Calculations on hexagonal FeTe [P63/mmc] with MACE-MPA-0 (machine-learned potential) yield an average volume per atom of 18.5 Å³/atom. Experimentally, it has a volume of 17.67 Å³/atom (diffraction).
Calculations on trigonal Hg₃SeTe₂ [P3m1] (-3.6% uniaxial strain along [0001]) with r²SCAN+rVV10 yield an average volume per atom of 32.6 Å³/atom.
With PET-OMat-S (machine-learned potential), we obtain for hexagonal SnSiC₂ [P6₃mc] (+1.5% shear strain between [1-100] and [0001]) an E(ε) − E(0) of 0.823 meV atom⁻¹ and a τ_shear of 1.346 GPa.
With DFT (PBE), we obtain for monoclinic Cd₄S₂SeTe [Cm] (+1.5% uniaxial strain along [010]) a theoretical minimum direct energy gap of 0.718 eV.
Calculations on orthorhombic Rb₂PtS₂ [Immm] (-3% biaxial strain in the (001) plane) with HSE06@PBE yield a theoretical minimum direct energy gap of 3.064 eV.
With DFT (PBEsol), we obtain for trigonal Pt₂NiCuAl₅ [P3m1] a density of states within about 0.2 eV of the Fermi energy of 0.503 states/eV per atom.
With r2SCAN meta-GGA, we obtain for orthorhombic SnSiO₄ [Cmmm] (+1.6% uniaxial strain along [100]) an E(ε) − E(0) of 3.176 meV atom⁻¹ and a uniaxial stress (+ tensile, − compressive) of 6.744 GPa.
With DFT (PBEsol), we obtain for tetragonal HfSi₃C₄ [P4̄m2] a ΔHf of -0.10 eV per atom.
With LAK, we obtain for rhombohedral Ta₂Nb₃N₅ [R3̄m] a density of states within about 0.2 eV of the Fermi energy of 0.435 states/eV per atom.
Calculations on rhombohedral BAlPSb [R3m] (at 4 GPa) with r²SCAN+D3(BJ) yield a density of states within about 0.2 eV of the Fermi energy of 0.276 states/eV per atom and a mean Fermi velocity ⟨vF⟩ of 10.14 10⁵ m/s.
Calculations on hexagonal Sr₂Sc₂CAs₂ [P6̄m2] with SevenNet-l3i5 (machine-learned potential) yield a ΔHf of -0.55 eV per atom.
Calculations on tetragonal FeCo₂Mn [P4mm] with revPBE (remark: doubtful: it includes the strain energy of another functional's geometry) yield a ΔHf of 0.07 eV per atom.
With PBEsol+D3, we obtain for cubic K₄Br₃Cl [Pm3̄m] an average volume per atom of 33.6 Å³/atom.
With DFT (PBE), we obtain for ScCo6Ge6 [P6/mmm] a ΔHf of -0.35 eV per atom.
Calculations on rock-salt sodium bromide [Fm3̄m] with DFT (PBEsol) yield a static relative permittivity of 6.5. When it is measured, the static permittivity is 6.3957 (NaCl structure, single crystal, 300 K, at 1 kHz).
With DFT (PBEsol), we obtain for trigonal Ga₃AlIn₂N₆ [P31m] a CBM effective mass of 0.14 m_0.
Calculations on hexagonal Sm₁₀CrZn₃ [P6₃/mmc] with DFT (PBE) yield a ΔHf of -0.03 eV per atom.
Calculations on rhombohedral CoFe [R3̄m] with MACE-MPA-0 (machine-learned potential) yield an E − E(Pmm2) of 61.54 meV atom⁻¹.
Calculations on trigonal Hg₂SSe [P3m1] with r2SCAN meta-GGA (remark: without LO-TO splitting) yield a highest phonon wavenumber at q = 0 (without LO–TO splitting) of 267 cm^-1.
With r²SCAN+rVV10+SOC, we obtain for trigonal Hf₃Mo₃C₂N₄ [P3̄m1] a density of states within about 0.4 eV of the Fermi energy of 0.420 states/eV per atom.
Calculations on Sr2Cu2VF12 [P-1] with r2SCAN meta-GGA yield a total magnetic moment per atom of 0.06 Bohr magnetons per atom.
With DFT (PBE), we obtain for CuCr4FeS8 [F-43m] a total magnetic moment per atom of 0.50 Bohr magnetons per atom. As measured, Fe0.5Cu0.5Cr2S4 (alloy, F-43m) has a saturation moment per atom of 0.4571 μB (4 K, SQUID magnetometry).
Calculations on cubic CoHf₂ [Fm3̄m] with DFT (PBE) (remark: without LO-TO splitting) yield a highest phonon wavenumber at q = 0 (without LO–TO splitting) of 200 cm^-1.
With GW (G0W0@PBE), we obtain for orthorhombic GeSiO₄ [Cmmm] a theoretical band gap Eg of 4.93 eV.